formula	space group	system	experiment	theory	remark	result
ordered Cd0.25Zn0.75S0.75Te0.25	Cm	-	-	WC	-	average electron effective mass 0.12 m_0
Bi2SiO5	Cmc2_1	-2% strain applied along the [100] axis	-	PBEsol	-	frequency of the lowest Γ-point optical mode (negative values denote imaginary frequencies) 62.14 cm^-1; mean clamped-ion dielectric constant 5.054; static refractive index n(0) averaged over directions 2.248
silver indium selenide (AgInSe2)	R-3m	under biaxial strain of -1.5% in the (11-20) plane	-	MACE-MPA-0 (machine-learned potential)	-	frequency of the lowest Γ-point optical mode (negative values denote imaginary frequencies) 48.45 cm^-1
thallium sodium iridium fluoride (Tl2NaIrF6)	Fm-3m	lattice fixed to that of K2NaIrF6	-	HSE06	-	theoretical Eg 3.72 eV
strontium gold silicide (SrAuSi)	P-6m2	-	-	PET-OMat-S (machine-learned potential)	without LO-TO splitting	ω_max(Γ) 279 cm^-1
Cu2ZnGeSe4	I-4	-	Cu2ZnGeSe4 (I-42m): volume 21.73 Å³/atom (diffraction)	PET-OMat-S (machine-learned potential)	-	volume per atom 22.5 Å^3/atom
MgBi4O8	P-1	-1% biaxial strain in the (001) plane	-	r²SCAN+D3(BJ)-ATM	-	theoretical Eg (direct) 1.250 eV
calcium niobium selenide (Ca4Nb2Se9)	P6_3/m	-	-	HSE06	-	theoretical Eg 1.93 eV
yttrium hafnium tantalum oxide (YHfTaO6)	P4_2nm	-	-	HSE06	-	theoretical Eg 5.11 eV
Pb2Mn2S3Te	Pm	-	-	PBEsol	not the ground state	frequency of the lowest Γ-point optical mode (negative values denote imaginary frequencies) 26.39 cm^-1
NaBC	P6_3/mmc	-	-	LDA	doubtful	static relative permittivity 11.7
MoGaOBr4	C2	-	-	PBEsol+DMFT	-	max. long-lived d moment (PM state) 0.891 Bohr magnetons; instantaneous d-shell moment (maximum over sites) 1.763 Bohr magnetons
vanadium carbide (VC)	Cmcm	-	VC (NaCl type, Fm-3m): band gap 0 eV (a metal, no gap)	PBEsol	-	theoretical Eg 0.00 eV
Ti3Te2Se	R32	-	-	PBEsol	-	polycrystalline shear modulus in the Voigt-Reuss-Hill approximation 72.34 GPa; Young's modulus (Voigt–Reuss–Hill average) 177.2 GPa; stiffness matrix element C11 161.5 GPa; stiffness matrix element C12 57.36 GPa; stiffness matrix element C13 79.72 GPa; stiffness matrix element C33 234.6 GPa
lanthanum gold oxide (LaAuO2)	R-3m	+1.5% biaxial strain parallel to (0001), zero out-of-plane strain	-	BLYP	-	frequency of the lowest Γ-point optical mode (negative values denote imaginary frequencies) 76.25 cm^-1
palladium nickel copper silicide (PdNiCuSi)	I-4m2	-	-	RPA@r²SCAN	-	ΔHf -0.32 eV atom⁻¹
ordered In0.75Ga0.25As	P-4m2	under biaxial strain of +1.5% in the (110) plane	unstrained In0.75Ga0.25As (alloy, F-43m): band gap 0.57 eV (12 K, band-to-band photoluminescence peak)	AM05	-	theoretical Eg 0.00 eV
intermetallic Hf4PtPd	P4/mmm	+1.2% strain applied along the [001] axis	-	r²SCAN	-	average lateral strain -0.422 %
Cd4SSeTe2	R3m	-	-	PET-MAD-S 1.6 (machine-learned potential)	-	polycrystalline shear modulus in the Voigt-Reuss-Hill approximation 14.74 GPa; Young's modulus (Voigt–Reuss–Hill average) 39.75 GPa; stiffness matrix element C11 67.19 GPa; stiffness matrix element C12 32.86 GPa; stiffness matrix element C13 30.10 GPa; stiffness matrix element C33 74.19 GPa
BiGaO3	Cm	+1% biaxial strain in the (001) plane	-	revM06	-	theoretical Eg 5.29 eV
YTiS	P4/nmm	-	-	TM	-	volume per atom 20.4 Å^3/atom
intermetallic Ta4ZnPd5	Cmmm	-	-	r²SCAN	-	density of states within about 0.2 eV of the Fermi energy 0.755 states/eV per atom
yttrium lutetium vanadium oxide (YLuV2O8)	I-4	lattice fixed to that of LuInV2O8	-	r²SCAN	-	frequency of the lowest Γ-point optical mode (negative values denote imaginary frequencies) 135.6 cm^-1
Cs3SeO4H	P-43m	-	-	PBEsol	-	static relative permittivity 7.3
intermetallic Ag2CuAl	Pmmm	-	-	MACE-MPA-0 (machine-learned potential)	-	polycrystalline shear modulus in the Voigt-Reuss-Hill approximation 29.88 GPa; Young's modulus (Voigt–Reuss–Hill average) 81.08 GPa; Poisson's ratio νH in the Hill approximation 0.357; polycrystalline longitudinal sound velocity 4.063 km s⁻¹; transverse elastic wave velocity in the polycrystal 1.917 km s⁻¹; elastic Debye temperature θD 256.8 K
RhAlCl6	C2	-	-	LDA	-	bulk modulus K 30 GPa
Ca3Fe2PbO9	P-3m1	on the lattice of Ba3Fe2PbO9	-	PBEsol	-	density of states within about 0.4 eV of the Fermi energy 0.260 states/eV per atom; spin polarization near EF -33.77 %; highest spin magnetic moment among all atomic sites 2.337 Bohr magnetons
Hf3TiCN3	Immm	-	-	PET-MAD-S 1.6 (machine-learned potential)	-	frequency of the lowest Γ-point optical mode (negative values denote imaginary frequencies) 138.4 cm^-1
Zr2MoRh	P4/mmm	-	-	vdW-DF3-opt1	doubtful: it includes the strain energy of another functional's geometry	ΔHf -0.46 eV atom⁻¹
ordered In0.8Al0.2P0.8As0.2	Imm2	under biaxial strain of -1.5% in the (010) plane	-	HSE06	-	lattice parameter a 4.070 Å; lattice parameter b 4.186 Å; unit-cell parameter c 28.86 Å; volumetric mass density 4.626 g cm⁻³; avg. NN distance rNN 2.495 Å; minimum first-shell distance around Al 2.393 Å
strontium tin oxide (SrSnO3)	Cmcm	-	-	MACE-MPA-0 (machine-learned potential)	without LO-TO splitting	ω_max(Γ) 649 cm^-1
Ge2Bi2S5	P-3m1	-	-	r²SCAN+rVV10	-	volume per atom 23.2 Å^3/atom